Calculated properties

We ran HSE06 on Zn2SnSiAs3P (P1, triclinic) and found that its volume is 22.8 Å³/atom.
When Ga3AlPAs3 (Pmm2) (+0.5% biaxial strain in the (001) plane) is calculated with r2SCAN+D4, the calculated smallest direct gap is 1.570 eV.
We ran PBEsol on ruthenium aluminum silicide (Ru3Al2Si) (P4/mmm, tetragonal) and found that its calculated band gap is 0.00 eV.
When intermetallic CuInSn (P42/mmc, tetragonal) is calculated with PBEsol, the elastic Debye temperature is 224.1 K.
When Kr (Pm-3n, cubic) (at 1.5 GPa) is calculated with r2SCAN+D3(BJ), the volume is 38.6 Å³/atom.
When Cs2ThCl4Br2 (C2/m) is calculated with HSE06, the calculated band gap is 5.90 eV.
We ran rVV10 on Sc3BiSe4Te2 (Cm, monoclinic) and found that its lowest optical phonon at the zone centre (negative if imaginary) is 44.59 cm⁻¹.
When W4C3 (R3m) is calculated with HSE06 (remark: doubtful: it includes the strain energy of another functional's geometry), the formation energy is 0.17 eV/atom.
We ran PET-OMAD-S (machine-learned potential) on potassium indium selenide (KInSe2) (P-3m1, trigonal) (remark: without LO-TO splitting) and found that its highest zone-center phonon frequency is 195 cm-1.
Experimentally, Zr2Ni (I4/mcm) has a volume of 18.47 Å³/atom (diffraction). When C16 Zr2Ni (I4/mcm) is calculated with LDA, the volume is 17.2 Å³/atom.
When Na2ZnSnSTe3 (Cm, monoclinic) (on the lattice of Ag2ZnSnSTe3) is calculated with HISS, the calculated band gap is 1.62 eV.
We ran PBEsol on intermetallic TiV2Ga4 (I4/mmm, tetragonal) and found that its volume is 14.4 Å³/atom.